Al1 In1 O6 W1 [P$\bar{3}$1c, no. 163], +1% biaxial strain in the (0001) plane by r²SCAN (remark: without LO-TO splitting) -> top optical phonon 818 cm-1
YNiB2 [Amm2], on the lattice of YNiC2 by r²SCAN -> density of states within about 0.2 eV of the Fermi level 0.614 states/eV per atom, mean Fermi velocity 2.720 10⁵ m/s
rhombohedral zirconium telluride (ZrTe<sub>2</sub>) [R-3m] by rVV10 -> volume 31.9 Å³/atom
hexagonal close-packed Ti, (10-10) in-plane biaxial strain of +2.4% by GGA-PBEsol (remark: without LO-TO splitting) -> top optical phonon 154 cm-1
tetragonal Zn<sub>4</sub>CsP<sub>2</sub>As [P4/mmm] by PBEsol+SOC (remark: doubtful: differences from other cells or methods may come from unequal k-meshes, smearings or other settings) -> bulk modulus 41 GPa
orthorhombic yttrium hafnium nitride (Y<sub>3</sub>HfN<sub>4</sub>) [Cmmm] by rev-vdW-DF2 -> density of states within about 0.2 eV of the Fermi level 0.141 states/eV per atom
CaTe [F-43m] by GGA-PBEsol (remark: without LO-TO splitting) -> top optical phonon 177 cm-1
orthorhombic MgSiN<sub>2</sub>, (100) in-plane biaxial strain of +1.5% by r²SCAN -> static permittivity 8.6; vs lab value: unstrained MgSiN2 (Pna21): static permittivity 9.5 (powder)
orthorhombic titanium molybdenum tantalum silicide (TiMo<sub>2</sub>TaSi<sub>4</sub>) [Pmm2], uniaxially strained by -3% along [010] by r²SCAN -> calculated band gap 0.00 eV
rhombohedral copper fluoride (CuF<sub>3</sub>) [R-3c] by r²SCAN -> volume 11.8 Å³/atom
orthorhombic Ca-Cu-Zn compound CaCuZn [Imma] by GGA-PBEsol -> density of states within about 0.2 eV of the Fermi level 0.583 states/eV per atom, shear modulus (Hill average) 29.60 GPa, Young's modulus (Hill average) 76.88 GPa, Drude plasma energy (mean over directions) 5.870 eV, resistivity times mean free path, ρλ (mean over directions) 9.866 10⁻¹⁶ Ω m², Poisson's ratio (Hill average) 0.299
WMoPt2 [I4/mmm] by PET-OMAD-S (machine-learned potential) -> volume 14.9 Å³/atom
Ca4AsSe2Cl [I4/mmm] by r²SCAN+rVV10 (remark: doubtful) -> mean electron mass 0.41 m_e
triclinic ordered Sb<sub>2</sub>Se<sub>0.5</sub>S<sub>0.5</sub> [P-1] by r²SCAN+rVV10 -> density 5.192 g/cm³, mean distance to the nearest neighbour 2.630 Å, lattice constant a 6.054 Å, lattice constant b 7.656 Å, lattice constant c 9.089 Å, mean distance from the Sb site to its 3 nearest neighbours 2.761 Å
monoclinic calcium scandium lithium sulfide (CaScLiS<sub>3</sub>) [C2/m] by r²SCAN -> mean electron mass 0.51 m_e
monoclinic ordered LiAlS<sub>0.5</sub>Se<sub>1.5</sub> [C2] by DSH -> calculated band gap 4.88 eV